* BaLaNO (100) (Pca2₁, No. 29), d_slab = 3.7 Å: DFT-r2SCAN surface energy per unit area 0.60 J/m²
* CuSiO₃ (Pmma, No. 51), substitutional Al impurity at the Si site, Al doping level: 8.33%: HLE17 (remark: not the ground state) net μ_spin per cell 10.98 μ_B, largest local magnetic moment (spin contribution) 0.616 μ_B
* Ca₃Mn₂CoRu₃P₆ (F222, No. 22): PET-OMat-S (machine-learned potential) formation enthalpy -0.86 eV/atom
* Zr₃AlC₂ MAX phase (P6₃/mmc, No. 194), substitutional Sn impurity at the Zr site (6-fold site), 1 of 18 replaced: PET-OMat-S (machine-learned potential) substitutional energy 5.80 eV
* La₂AlGe₂ (P4/mbm, No. 127), neutral interstitial H atom, cell size N_atoms = 30: DFT (LDA) DOS near E_F (about ±0.4 eV) 0.454 states/eV per atom
* ordered NbMoS₃.₅Se₀.₅ (Pm, No. 6): optB86b-vdW DOS near E_F (about ±0.4 eV) 0.535 states/eV per atom
* La₃CoAl₃Si₂ (10-10) (P-62m, No. 189), d_slab = 6.1 Å: DFT-r2SCAN surface energy per unit area 1.10 J/m²
* Au₃Ag₄ (010) (Immm, No. 71), d_slab = 10.2 Å: HSE12s (remark: doubtful: it includes the strain energy of another functional's geometry) surface energy per unit area 0.89 J/m²
* SrPt₂SnAs (010) (P2₁/m, No. 11), d_slab = 8.9 Å: DFT-r2SCAN surface energy per unit area 0.73 J/m²
* GaAlNSb (010) (Cc, No. 9), d_slab = 3.7 Å: optB88-vdW ionisation energy 5.30 eV
* Au₃In₄Sb₂ (010) (Immm, No. 71), d_slab = 7.0 Å: DFT-r2SCAN (remark: doubtful: the cell's symmetry or starting geometry may have kept it from a lower structure) DOS near E_F (about ±0.2 eV) 0.391 states/eV per atom
* Ta₃MoAs₃P (010) (Cm, No. 8), d_slab = 5.0 Å: DFT-HSE06 calculated bandgap 0.00 eV
* ordered Cd₀.₆Hg₀.₄Se₀.₄Te₀.₆ (010) (Cm, No. 8), d_slab = 4.5 Å: DFT-HSE06 surface energy per unit area 0.15 J/m²
* β-MoSi2 (P6222): DFT-r2SCAN cell length a 4.584 Å, length of lattice vector c 6.577 Å; vs expt.: a = 4.596, c = 6.55 Å (CrSi2 type, hexagonal, 300 K)
* RbNaMgO₂ (001) (C2/c, No. 15), d_slab = 6.9 Å: r2SCAN+D3(BJ) electron affinity 1.67 eV
* CoTeMoO₆, neutral Mo vacancy in a sheet, cell size N_atoms = 36: DFT-PBEsol (remark: not the ground state; doubtful) ionisation energy 5.49 eV
* Sc₄Ir₃ (R-3m, No. 166), substitutional La impurity at the Sc site (7-fold site), 1 of 16 replaced: DFT-r2SCAN cell length a 4.562 Å, length of lattice vector c 22.14 Å, mean dopant–neighbour distance over the 7 closest atoms 2.888 Å, volume change per atom 2.187 %
* YRh₃Cu₂ (P6/mmm, No. 191), neutral interstitial O atom, 36-atom supercell, elemental reference states: DFT-r2SCAN formation energy E_f -2.04 eV
* RbK₂Mn₂F₇ (I4/mmm, No. 139), substitutional Fe impurity at the Mn site, 1 of 4 replaced: WC (remark: not the ground state; doubtful: it includes the strain energy of another functional's geometry) substitutional energy 1.37 eV
* Ru₇Rh₂Pt₅ (P3m1, No. 156), substitutional Fe impurity at the Rh site (next to 3 Pt, 6 Rh and 3 Ru), Fe doping level: 25%: DFT-r2SCAN DOS near E_F (about ±0.4 eV) 1.095 states/eV per atom, spin polarisation of the electronic states near the Fermi level -1.02 %, largest local magnetic moment (spin contribution) 3.042 μ_B
* MnFe₂Ni (P4mm, No. 99), substitutional Cu impurity at the Ni site, 1 of 9 replaced: DFT-PBEsol (remark: doubtful) substitutional energy 0.49 eV
* Rb6AlSb3 (P21/m), neutral Sb vacancy (8-fold site), 40-atom cell: DFT-r2SCAN net μ_spin per cell 1 μ_B, largest local magnetic moment (spin contribution) 0.182 μ_B
* SiBiTe3, Sn substituting for Bi in a sheet, 16.7% Sn: DFT-r2SCAN thickness d from the bottommost to the topmost atom 3.998 Å, mean dopant–neighbour distance over the 6 closest atoms 3.116 Å, relative variation of the area per atom -0.626 %
* K₂AgAuTe₂ (11-20) (P-6m2, No. 187), d_slab = 4.7 Å: r2SCAN+D4+SOC electron affinity 2.02 eV
* LaCu4Al8 (Immm), neutral La-on-Al antisite (site 2 of 4), 26-atom cell, from the pure elements: PET-OMat-S (machine-learned potential) formation energy E_f 1.72 eV
* Mg₄Rh₂Ag₃ (10-10) (P-3m1, No. 164), d_slab = 7.7 Å: r2SCAN+rVV10 work function φ 3.96 eV
* Y₅NiPb₃ (P6₃/mcm, No. 193), substitutional Ag impurity at the Ni site, 1 of 4 replaced: r2SCAN+rVV10 DOS near E_F (about ±0.4 eV) 0.650 states/eV per atom
* ordered Ca₂AgIn₀.₅Ga₀.₅ (R-3m, No. 166), substitutional Si impurity at the Ga site, 1 of 4 replaced: optPBE-vdW DOS near E_F (about ±0.4 eV) 0.630 states/eV per atom
* TiNi₂Cu (100) (Pmmn, No. 59), d_slab = 6.3 Å: AM05 (remark: doubtful: it includes the strain energy of another functional's geometry) surface energy per unit area 2.34 J/m²
* RhMn₃Te₈ (R-3m, No. 166), nanosheet, 2-layer-thick film: DFT-PBEsol net spin moment 0.72 Bohr magnetons per atom
* HfS3 (P21/m): DD-RSH-CAM calculated widest DOS gap near the Fermi level E_F 2.262 eV, calculated energy separation between the highest filled and lowest empty states 2.262 eV; vs expt.: band gap = 1.95 eV
* Fe₂Co₂PtNi (11-20) (P-3m1, No. 164), d_slab = 8.1 Å: r2SCAN+rVV10 (remark: doubtful: it includes the strain energy of another functional's geometry) surface energy per unit area 2.63 J/m²